According to r2SCAN, iron (space group Fm-3m, #225) (remark: doubtful) has an average volume per atom of 9.9 Å^3/atom. In the lab, Fe (Fm-3m) shows a volume of 11.58 Å³/atom (diffraction).
At the HSE06 level, Lu2CuAl3 (space group Cm) shows an average volume per atom of 19.5 Å^3/atom.
At the r2SCAN level, Ag1 Hf1 Pd2 (space group I4/mmm, #139) shows a ρ of 12.61 g/cm^3, an average nearest-neighbor distance of 2.838 Å, a lattice parameter a of 4.081 Å, a cell parameter along the c axis of 7.892 Å and a mean bond length between the Ag site and its 12 nearest neighbours of 2.854 Å.
According to vdW-DF2, ordered Mg$_{0.2}$Zn$_{0.8}$O (space group I-4m2, #119) has an average volume per atom of 12.9 Å^3/atom.
According to r2SCAN, α-tin monosulfide (space group Pnma, #62) (ε$_{biax}$ = +2.4% in the (010) plane) has a wavenumber of the lowest-lying optical phonon at the Brillouin zone centre (negative if imaginary) of 33.49 cm⁻¹, an average κ$_L$ at 300 K of 2.875 W/(m·K) and a direction-averaged lattice contribution to the thermal conductivity at 300 K with every element isotopically pure of 2.964 W/(m·K). As measured, unstrained SnS (Pnma) has a thermal conductivity of 1.23 W/(m K) (polycrystal, 295 K, less the electrons' part, laser flash).
At the r2SCAN+D3(BJ) level, ordered GeS$_{1.25}$Se$_{0.75}$ (space group Pm, #6) shows a ρ of 4.542 g/cm^3, an average nearest-neighbor distance of 2.432 Å, a lattice parameter a of 6.016 Å, a lattice parameter b of 3.483 Å, a cell parameter along the c axis of 12.00 Å and an angle β between the conventional lattice vectors a and c of 90.40 degrees.
According to PBEsol, Ag1 Pt1 Ti1 (space group P4/nmm, #129) (remark: without LO-TO splitting) has a highest optical phonon frequency at Γ of 265 cm⁻¹.
According to LDA, Ag1 Cu3 V6 (space group Amm2, #38) (remark: doubtful: it includes the strain energy of another functional's geometry) has an energy relative to the composition-weighted average of V$_3$Ag$_2$ and V$_3$Cu$_2$ in their I4/mmm forms of 25.37 meV/atom.
According to PBEsol, C3 N3 Nb5 W1 (space group P3m1, #156) has an electrical resistivity at 300 K of 23.4 μΩ cm.
According to PBEsol, Ga5P2As2Sb (space group R3m) (at 6 GPa) has a computed bandgap of 0.00 eV.
According to LDA, Sn4STe3 (space group C2/m) (remark: doubtful: so small a gap may close between the k-points) has a computed bandgap of 0.03 eV.
At the PBEsol level, ordered Sc$_{0.25}$Ga$_{0.25}$Al$_{0.5}$N (space group Pm, #6) shows a transverse elastic wave velocity in the polycrystal of 4.492 km s⁻¹ and a Debye temperature Θ$_D$ from the average sound velocity of 661.2 K.
According to HSEsol, α-hafnium has a computed bandgap of 0.00 eV. When it is measured, the band gap is 0 eV (hcp, a metal, no gap).
According to r2SCAN, As2 Cd1 Hf1 (space group R-3m, #166) (constrained to the MgHfAs$_2$ lattice) has an average nearest-neighbor distance of 2.716 Å and a mean bond length between the Cd site and its 6 nearest neighbours of 2.786 Å.
At the BEEF-vdW level, In3Al2AsSb4 (space group R3m) (-1% biaxial strain in the (0001) plane) shows a wavenumber of the lowest-lying optical phonon at the Brillouin zone centre (negative if imaginary) of 24.70 cm⁻¹.
At the r2SCAN level, Hf1 O10 Ta2 W1 (space group P4mm, #99) (strained +3.6% in shear between [110] and [001]) shows a wavenumber of the lowest-lying optical phonon at the Brillouin zone centre (negative if imaginary) of -30.95 cm⁻¹.